[AM05] Bi2MnS4, isolated sheet, both in-plane lattice constants changed by +1%: largest local spin magnetic moment μ_spin = 4.478 μ_B
[rev-vdW-DF2] BiMnTe3 (space group C2/m), +3% shear deformation between [001] and [010]: largest local spin magnetic moment μ_spin = 2.919 μ_B, strain energy Es = 0.037 meV per atom, shear stress = 0.013 GPa
[r²SCAN+rVV10] VFeP2S6 (space group C2), +2% biaxial strain in the (001) plane: largest local spin magnetic moment μ_spin = 3.324 μ_B
[DFT-LDA] CdFMnN (space group P-6m2), under 5 GPa pressure: largest local spin magnetic moment μ_spin = 4.513 μ_B
[DFT (PBE)] GaMn2Sn2 (space group Cmce): largest local spin magnetic moment μ_spin = 2.620 μ_B
[HSE06 hybrid DFT] CuH12N2O6Sn (space group P-1), ε_biax = +3% in the (100) plane, all other strains zero: largest local spin magnetic moment μ_spin = 0.705 μ_B
[r2SCAN meta-GGA] B6Ba2MnO12 (space group R-3): largest local spin magnetic moment μ_spin = 4.600 μ_B
[r2SCAN meta-GGA] Ag5CoO8Si2 (space group C2): largest local spin magnetic moment μ_spin = 2.790 μ_B
[optB88-vdW] BiMnS3 (space group C2/m): largest local spin magnetic moment μ_spin = 2.795 μ_B
[DFT (PBE)] LiCr2InF8 (space group I422), +2.4% biaxial strain in the (001) plane: largest local spin magnetic moment μ_spin = 3.656 μ_B, strain energy Es = 3.883 meV per atom, mean in-plane stress (negative in compression) = 2.572 GPa
[PBE+U] MnO4Sn2 (space group Fd-3m): largest local spin magnetic moment μ_spin = 4.590 μ_B
[DFT (PBEsol)] rutile NiF2 (space group P42/mnm), -1.6% biaxial strain in the (001) plane: largest local spin magnetic moment μ_spin = 1.612 μ_B, strain energy Es = 3.670 meV per atom, mean in-plane stress (negative in compression) = -2.883 GPa; vs expt.: unstrained NiF2 (rutile, P42/mnm): ordered moment 2 μB (for Ni)
[DFT (PBEsol)] trirutile CoO6Ta2, +0.75% [100] uniaxial strain: largest local spin magnetic moment μ_spin = 2.549 μ_B, strain energy Es = 0.222 meV per atom, uniaxial stress (tension positive) = 0.952 GPa
[r2SCAN meta-GGA] FeK5Mn2O6 (space group I-42d): largest local spin magnetic moment μ_spin = 4.230 μ_B
[LDA+U] FeLiO4P (space group R-3), (0001) biaxial strain, ε = +3% (remark: not the ground state): largest local spin magnetic moment μ_spin = 3.726 μ_B; vs expt.: unstrained FeLiO4P (olivine, orthorhombic, Pnma): ordered moment 4.09 μB (for Fe, quoted from earlier work)
[DFT (PBE)] HfO8Ti2V (space group Pmmm): largest local spin magnetic moment μ_spin = 0.829 μ_B